Simulation summary

PBE+D3(BJ) gives Ge₄S₅Se₃ (space group P3m1) ([11̄00], [0001] shear strain component = +3.6%) a mean distance to the nearest neighbour of 2.464 Å, a shortest distance from Se to its first shell of neighbours of 2.524 Å and a longest distance from Se to its first shell of neighbours of 2.547 Å. PET-OMat-S+D3(BJ) (machine-learned potential) predicts that Al₂TeSe (space group R3m) has a bulk modulus of 27 GPa. DFT (PBE) predicts that CuFeSe2 (space group P3m1) has a density of states within about 0.2 eV of the Fermi level of 1.049 states/eV per atom, a mean Fermi velocity of 1.932 10⁵ m/s, a spin polarisation near the Fermi level of -36.16 % and a largest spin moment on one atom of 3.169 μB. DFT (PBEsol) predicts that In₂YAlN₄ (space group Ama2) (remark: doubtful: it relaxed to a cell whose proportions differ from the given one's by over 8%) has a hole mass (harmonic mean over directions) of 3.369 m_e and an energy relative to the I-4 order of 10.45 meV/atom. DFT (PBEsol) gives MoSeTe (space group Pmmn) (remark: doubtful: it includes the strain energy of another functional's geometry) an energy relative to the Pm order of -10.34 meV/atom. r2SCAN meta-GGA gives AuCuSnBi (space group P3m1) a formation energy of -0.01 eV/atom. PBE+U predicts that LiInMn₄O₁₀ (space group Pm) has a net magnetic moment of 0.75 μB/atom. DFT-LDA predicts that PdPtTe₂ (space group R3m) has a calculated band gap of 0.00 eV. DFT-LDA gives TiSnSe4 (space group P3m1) (on the lattice of TiSnS4) a density of states within about 0.2 eV of the Fermi level of 0.270 states/eV per atom. r2SCAN meta-GGA gives TiPd austenite a calculated band gap of 0.00 eV. HSE06@PBE gives Hf₃ZrO₈ (space group P4̄m2) a calculated band gap of 6.38 eV. DFT (PBE) predicts that Cd₂ZnTe₃ (space group Cmc2₁) ((010) in-plane biaxial strain of +2%, no out-of-plane cell relaxation) has a calculated smallest direct gap of 0.597 eV. DFT (PBEsol) gives CoPd₂Ni₃ (space group C2) (-2% axial strain in the [001] direction) a longest distance from Ni to its first shell of neighbours of 2.853 Å and a mean transverse strain of 0.790 %. DFT (PBEsol) gives Ni₂ZnSi (space group Fm3̄m) a density of states within about 0.2 eV of the Fermi level of 0.431 states/eV per atom, a mean Fermi velocity of 6.948 10⁵ m/s, a shear modulus (Hill average) of 49.62 GPa, a Young's modulus (Hill average) of 137.4 GPa, an elastic constant C11 of 223.1 GPa and an elastic constant C12 of 186.9 GPa. PET-OMat-S (machine-learned potential) gives HfTi₂CN₂ (space group P3m1) a volume of 10.6 Å³/atom. HSE06@PBE predicts that SbSCl (antimony sulfochloride) (space group Pnma) has a calculated smallest direct gap of 2.457 eV. As measured, Zr2Cu (I4/mmm) has a band gap of 0 eV (a metal, no gap). DFT (PBEsol) gives Zr₂Cu (space group I4/mcm) a calculated band gap of 0.00 eV. DFT-LDA predicts that wurtzite SiGe (space group P6₃mc) (-3.6% axial strain in the [0001] direction) has a volume of 20.0 Å³/atom. PET-MAD-S 1.6 (machine-learned potential) gives CdZn₄S₅ (space group R3m) (remark: without LO-TO splitting) a highest zone-center phonon frequency of 347 cm-1. Experiment gives BiI (C2/m) an electron mass of 0.15 m_e (2.6e+18 carriers per cm³, in the basal plane, Shubnikov-de Haas cyclotron mass). PBE+D3(BJ) gives β-BiI (space group C2/m) (+1.2% biaxial strain in the (100) plane) a mean electron effective mass of 0.14 m_e. DFT (PBEsol) predicts that MgCd4O5 (space group P63mc) (+1.2% shear strain between [11-20] and [0001]) has a calculated band gap of 0.00 eV. DFT (PBE) gives ZnV₂O₆ (zinc metavanadate) (space group C2/m) (+1.6% equibiaxial strain in (100)) (remark: doubtful: this method may have relaxed the cell to another structure than the given one) a longest distance from V to its first shell of neighbours of 2.050 Å and a strain normal to the (100) plane of -1.146 %. DFT (PBE) predicts that Sn3SiO8 (space group P2) (+1% uniaxial strain along [100]) has a mean electron effective mass of 0.20 m_e. DFT-LDA gives TiMo (space group Cmmm) (+3% uniaxial strain along [001]) (remark: without LO-TO splitting) a highest zone-center phonon frequency of 239 cm-1.